Calculated properties

[optB88-vdW] Cu3Au-type TiPt3, (111) face, t_film = 6.8 Å: electronic DOS in a window of about ±0.2 eV centered on the Fermi energy = 0.707 states/eV per atom
[DFT-PBE] zinc-blende GaSb [F-43m] (remark: doubtful: the k-mesh, or the interpolation on it, may be too coarse): Voigt–Reuss–Hill shear modulus = 21.50 GPa, polycrystalline Young's modulus (Hill) = 55.71 GPa, C11 = 71.12 GPa, C12 = 32.64 GPa, C44 = 23.15 GPa, Poisson's ratio (Voigt–Reuss–Hill average) = 0.296; vs measured: shear modulus 34.2 GPa (isotropic average of measured elastic constants), Young's modulus 76 GPa (cubic, 298 K), C11 89.7 GPa (single crystal, 298 K, adiabatic), C12 40.3 GPa (at 298 K, from ultrasonic wave velocities), C44 44.4 GPa, Poisson's ratio 0.31 (zincblende)
[SCAN] rock-salt titanium nitride [Fm-3m, cubic], (001) face, t_film = 10.6 Å: work function φ = 2.83 eV; vs measured: TiN (Fm-3m): work function 4.5 eV
[DFT-PBE] Sn2Ge5Si [P3m1, trigonal], In replacing Sn (next to 3 Ge and 1 Si), substituted fraction x = 1/8 (remark: doubtful: it includes the strain energy of another functional's geometry): ΔE_sub = 0.29 eV
[revTPSS] cubic boron nitride, (110) face, t_film = 5.1 Å (remark: doubtful: it includes the strain energy of another functional's geometry): E_surf = 2.80 J/m²
[DFT-PBE] Al2BP3 [Pm]: hole eff. mass (directional harmonic avg.) = 0.336 m_0
[rSCAN] wurtzite copper(I) chloride, (11-20) face, t_film = 9.3 Å: conduction band minimum below the vacuum level = 3.76 eV
[HSE06@PBE] LGSe [I-42d, tetragonal], (110) face, t_film = 6.2 Å: calculated lowest direct band-gap energy E_dir = 3.358 eV; vs measured: bulk LiGaSe2 (I-42d): band gap 3.4 eV (powder, optical band gap)
[DFT (LDA)] ZrSnS2Se2 [Pm, monoclinic], neutral S on the Se site (next to 2 Sn and 1 Zr), 24-atom simulation cell, with respect to the elemental phases: defect formation enthalpy ΔH_f = -0.33 eV
[DFT-PBE] TaAl12, film, in (001) orientation,, film thickness ~8 Å: calculated E_g = 0.00 eV
[DFT-PBEsol] Sr2CN2Cl2 [C2/m, monoclinic], S replacing N, doped with 25% sulfur: unit-cell parameter a = 9.674 Å, b lattice parameter = 4.459 Å, lattice parameter c = 7.286 Å, mean nearest-neighbor distance d_NN of the dopant site = 1.728 Å, relative change in volume per atom = 7.427 %
[DFT (LDA)] InAlTe3 [Cm, monoclinic], 2D sheet, thickness 1 layer: conduction band minimum below the vacuum level = 5.12 eV
[DFT (LDA)] RuCuAl4 [R-3m, rhombohedral], Zn replacing Al (10-fold site), doped with 25% zinc: electronic DOS in a window of about ±0.4 eV centered on the Fermi energy = 0.447 states/eV per atom
[r2SCAN+rVV10] Al3As2Sb [P3m1, trigonal], (11-20) face, t_film = 8.3 Å (remark: doubtful: it includes the strain energy of another functional's geometry): E_surf = 0.81 J/m²
[PBE+D3(BJ)] In3GaSe4 [P3m1], Te substituting for Se (site 3 of 4), 1 in 16: calculated largest eigenvalue gap in the neighborhood of the Fermi level = 0.276 eV, calculated E_gap (HOMO-LUMO) = 0.276 eV
[PBE+D3(BJ)] Al4TeSe2S [P3m1, trigonal], Sb replacing Se (site 1 of 2), substituted fraction x = 1/8: unit-cell parameter a = 3.820 Å, lattice parameter c = 15.97 Å, avg. dopant–NN distance (3 neighbors) = 2.593 Å, relative change in volume per atom = 0.558 %
[DFT-PBEsol] HfTiS2Se2 [P2/m, monoclinic], 2D sheet, 2-layer: work function φ = 5.54 eV
[DFT-PBEsol] L11 NiCu, (11-20) face, t_film = 7.4 Å: electronic DOS in a window of about ±0.2 eV centered on the Fermi energy = 1.049 states/eV per atom, spin polarization P close to the Fermi level = -58.34 %, maximum local spin moment = 0.523 Bohr magnetons
[r2SCAN+rVV10] Cu4OSe [P-43m], (110) surface, 6.6 Å film: conduction band minimum below the vacuum level = 4.57 eV
[DFT-PBEsol] CoAsP [P21, monoclinic] (remark: doubtful: it includes the strain energy of another functional's geometry): heat of formation = -0.47 eV atom⁻¹
[DFT-PBE] GeSiO4 [I41md, tetragonal], (110) face, t_film = 6.5 Å: conduction band minimum below the vacuum level = 5.62 eV
[DFT-PBEsol] Mg2Cd4SSe5 [P3m1, trigonal]: calculated E_g = 0.84 eV
[DFT-PBEsol] In2Al3As5 [Cm, monoclinic], neutral In vacancy defect (site 2 of 2), 30-atom simulation cell, with respect to the elemental phases (remark: doubtful): defect formation enthalpy ΔH_f = 2.93 eV
[DFT-r2SCAN] Rh3Al [P63/mmc, hexagonal], (0001) face, t_film = 8.6 Å: electronic DOS in a window of about ±0.2 eV centered on the Fermi energy = 1.096 states/eV per atom